Calculations on ordered Ge0.25Si0.75O2 (Cmmm) (ε_biax = +0.8% in the (001) plane) with PET-OMAD-S (machine-learned potential) yield a cell volume per atom of 8.3 A^3/atom.
With PBEsol, we obtain for PbGeAs2 (R3m) a cell volume per atom of 27.6 A^3/atom.
Calculations on BST50 (Fm-3m) ([111] axis strained uniaxially by -4.5%) with PBEsol yield a cell volume per atom of 12.0 A^3/atom.
Calculations on LuAlSi2O7 (C2/c) with PBEsol yield a cell volume per atom of 11.3 A^3/atom.
Calculations on Fe6CuSn4 (R-3m) (pressurized to 20 GPa) with PBEsol yield a cell volume per atom of 13.3 A^3/atom.
With MACE-MPA-0 (machine-learned potential), we obtain for Fe5Co2Ni3 (P4/mmm) a cell volume per atom of 11.5 A^3/atom.
With r2SCAN, we obtain for W3P (I-42m) a cell volume per atom of 14.6 A^3/atom.
Calculations on CdSn2ZnO4 (Imm2) (at 1.5 GPa) with MACE-MPA-0+D3(BJ) (machine-learned potential) yield a cell volume per atom of 16.0 A^3/atom.
With MACE-MPA-0 (machine-learned potential), we obtain for Ge2N2O (Cmc21) a cell volume per atom of 14.2 A^3/atom. Measurements on it find a volume of 13.68 Å³/atom (diffraction).
With r2SCAN, we obtain for La2ScAlO6 (P4/mmm) a cell volume per atom of 12.0 A^3/atom.
With PBE, we obtain for Fe4SbP10 (R3m) a cell volume per atom of 16.8 A^3/atom.
With PBE, we obtain for PbSbCl (P3m1) a cell volume per atom of 33.7 A^3/atom.
With PET-OMat-S (machine-learned potential), we obtain for In2Ga4As5Sb (P3m1) ([11-20] axis strained uniaxially by +1%) a cell volume per atom of 26.9 A^3/atom.
With PBEsol, we obtain for Cu2InAlSe4 (I-4) a cell volume per atom of 22.6 A^3/atom.
With rigid-ion Morse (force field), we obtain for CoNiTi2O6 (R3) (+0.5% uniaxial strain along [0001]) a cell volume per atom of 10.5 A^3/atom.
With PBE+D3(BJ), we obtain for AlNbAs2Br2 (P2/m) a cell volume per atom of 22.0 A^3/atom.